First-principles data

Experimentally, WSSe (R3m) has an optical gap of 1.77 eV (film, 1 layer, 295 K, micro-photoluminescence peak). Within DD-RSH-CAM, WSSe (R3m, No. 160) (at 4 GPa) is found to have a calculated band gap E_g of 1.21 eV.
LiIrSe2 (R-3m) (+3% biaxial strain in the (11-20) plane) was studied in DFT-LDA, where its elastic strain energy equals 9.759 meV/atom and its ⟨σ_∥⟩ (tension positive) equals 2.850 GPa.
In the lab, Hf0.5Zr0.5O2 (alloy, mixed orthorhombic/tetragonal) shows a static permittivity of 36 (298 K, 10 nm ALD film, oxygen-rich (10 s ozone dose), 1 kHz, zero bias, small-signal capacitance). HZO (Pc, No. 7) (+0.5% biaxial strain in the (001) plane) was studied in r2SCAN meta-GGA, where its ε_s equals 24.2.
Within r2SCAN+D3(BJ), ZrSnPt3Se10 (P3m1, No. 156) (at 1.5 GPa) (remark: without LO-TO splitting) is found to have a highest phonon wavenumber at q = 0 (without LO–TO splitting) of 271 cm⁻¹.
Within HSEsol, TiRh2Li (P4/mmm, No. 123) is found to have a compression modulus of 163 GPa.
K2ThSnS4 (P2/m, No. 10) (on the lattice of Tl2ThSnS4) was studied in r2SCAN meta-GGA (remark: without LO-TO splitting), where its highest phonon wavenumber at q = 0 (without LO–TO splitting) equals 289 cm⁻¹.
Within r2SCAN meta-GGA, SrCd2O3 (Cmmm, No. 65) (remark: doubtful: two programs disagree under PBEsol; without LO-TO splitting) is found to have a highest phonon wavenumber at q = 0 (without LO–TO splitting) of 569 cm⁻¹.
Within DFT (PBEsol), CuSbTe (Pmn21, No. 31) is found to have a ΔH_f of 0.00 eV per atom.
When MgTi2O5 (Cmcm) is measured, the formation enthalpy is -2509 kJ/mol (298 K, NIST-JANAF thermochemical tables). magnesium dititanate (Pmmn, No. 59) was studied in r2SCAN meta-GGA, where its ΔH_f equals -3.11 eV per atom.
Within DFT (PBEsol), VIrNi (P63/mmc) is found to have a compression modulus of 287 GPa.
Within HSE06 hybrid DFT, lead(IV) sulfide (Fd-3m, No. 227) (on the lattice of SnS2) is found to have a calculated band gap E_g of 0.84 eV.
Within DFT (PBEsol), LiSc2AuO2Te2 (P-4m2, No. 115) is found to have an electronic density of states near the Fermi level (within about 0.2 eV) of 0.108 states/eV per atom, a G_H of 32.35 GPa, an E_Hill of 85.65 GPa, an elastic tensor component C11 of 144.1 GPa, an elastic tensor component C12 of 61.95 GPa and an elastic tensor component C13 of 49.63 GPa.
PdGa5 (P-62m, No. 189) was studied in HSE06 hybrid DFT, where its ΔH_f equals -0.15 eV per atom.
Within DFT (PBEsol), trigonal AgC2N3 (P3121) (+4.5% shear strain between [0001] and [11-20]) (remark: doubtful: the cell isn't fully relaxed) is found to have an elastic strain energy of 0.241 meV/atom and a shearing stress (τ) of 0.152 GPa.
Within vdW-DF3-opt2, Rh2PtCu2Al3 (Cmm2, No. 35) is found to have a volume per atom of 13.5 Å³ per atom.
Zn5S2SeTe2 (C2/m, No. 12) was studied in r2SCAN meta-GGA, where its average of the 6 shortest interatomic distances from the Zn site equals 2.734 Å.
Within r2SCAN meta-GGA, CaCu (Cmcm, No. 63) (on the lattice of SrCu) is found to have a bulk resistivity at room temperature of 11.6 micro-ohm cm.
Within DD-RSH-CAM, B2PAs (P-4m2, No. 115) (at 16 GPa) is found to have a calculated band gap E_g of 1.68 eV.
InAl2 (I4/mmm, No. 139) was studied in r2SCAN+SOC, where its electronic density of states near the Fermi level (within about 0.2 eV) equals 0.418 states/eV per atom.
ZrV3N4 (I4/mmm) was studied in HSEsol, where its calculated band gap E_g equals 0.00 eV.
Within DFT (PBEsol), SiGe (P-3m1) (-1.5% biaxial strain in the (0001) plane) is found to have an elastic strain energy of 6.243 meV/atom and a ⟨σ_∥⟩ (tension positive) of -3.213 GPa.
Cs4HCl2Br (P2/m) was studied in vdW-DF-cx, where its calculated minimum direct band gap equals 3.723 eV.
Y3NiAg2 (P4/mmm, No. 123) was studied in MACE-MPA-0 (machine-learned potential), where its G_H equals 26.97 GPa, its E_Hill equals 71.31 GPa, its elastic tensor component C11 equals 105.7 GPa, its elastic tensor component C12 equals 44.39 GPa, its elastic tensor component C13 equals 50.57 GPa and its elastic tensor component C33 equals 97.91 GPa.
Within PBE0, Na2CdGeTe2Se2 (C2) is found to have a calculated band gap E_g of 2.15 eV.
Within SOGGA, Nb3W (Fm-3m) (remark: without LO-TO splitting) is found to have a highest phonon wavenumber at q = 0 (without LO–TO splitting) of 242 cm⁻¹.
Cs2SrCaI2Br4 (I4/mmm, No. 139) (on the lattice of Cs2SrMnI2Br4) was studied in LDA+U, where its calculated minimum direct band gap equals 3.894 eV.
Mg3Zr2TiN6 (C2/m, No. 12) was studied in HSE06 hybrid DFT, where its ΔH_f equals -1.45 eV per atom.
Within r2SCAN+D3(BJ)-ATM, BaMgAl2Ga (F222) is found to have an electronic density of states near the Fermi level (within about 0.4 eV) of 0.342 states/eV per atom and an energy of mixing ΔE_mix (reference states: BaMgGa3 and BaMgAl3, both in space group I-4m2) of 33.40 meV/atom.
Within HSE06 hybrid DFT, CuSnSb (P3m1, No. 156) (remark: doubtful: it relaxed to a cell whose proportions differ from the given one's by over 8%) is found to have a calculated band gap E_g of 0.00 eV.
Within DFT (PBEsol), Cs2MgI4 (I4/mmm, No. 139) is found to have a compression modulus of 13 GPa.
Within r2SCAN meta-GGA, Pb5S4Se (R3m) (on the lattice of Hg5S4Se) is found to have a minimum optical phonon frequency ω_min at the Γ point (imaginary modes negative) of -58.83 cm⁻¹.
GaAlN2 (Cm) (+0.75% uniaxial strain along [100]) was studied in SevenNet-l3i5 (machine-learned potential), where its elastic strain energy equals 0.512 meV/atom and its uniaxial tensile stress (negative in compression) equals 1.960 GPa.